r2SCAN predicts that Pd3Se8 (R-3) has a magnetic moment per atom of 0.00 Bohr magnetons per atom.
HSE06 predicts that CuCr2O4 (I41/amd) has a magnetic moment per atom of 0.00 Bohr magnetons per atom. Experimentally, CuCr2O4 (I41/amd) has a saturation moment per atom of 0.071 μB (tetragonally distorted normal spinel, approximate value).
r2SCAN+U gives MnSb2O6 (P-31m) a magnetic moment per atom of 0.00 Bohr magnetons per atom. When it is measured, the saturation moment per atom is 0.5444 μB (powder, in a saturating field, 2.4 K, pulsed-field magnetisation up to 25 T).
r2SCAN+rVV10 predicts that Na3AlH6 (P2_1/c) has a magnetic moment per atom of 0.00 Bohr magnetons per atom.
r2SCAN+rVV10 predicts that Na3Ca3AlAs4 (P6_3mc) has a magnetic moment per atom of 0.00 Bohr magnetons per atom.
r2SCAN gives ScHfSi2 (P2_1/m) a magnetic moment per atom of 0.00 Bohr magnetons per atom.
r2SCAN+U gives YMo16O44 (P1) a magnetic moment per atom of 0.02 Bohr magnetons per atom.
r2SCAN gives Bi2MgTiO6 (R3) a magnetic moment per atom of 0.00 Bohr magnetons per atom.
r2SCAN predicts that Sc2CoIn (P4/mmm) (remark: the magnetic order is undecided) has a magnetic moment per atom of 0.25 Bohr magnetons per atom.
HSE06 predicts that LiCrVO4 (Imma) has a magnetic moment per atom of 0.00 Bohr magnetons per atom.
r2SCAN gives Mg4Cu (I4/m) a magnetic moment per atom of 0.00 Bohr magnetons per atom.
r2SCAN+rVV10 gives Y2SiSe (I4_1/amd) a magnetic moment per atom of 0.00 Bohr magnetons per atom.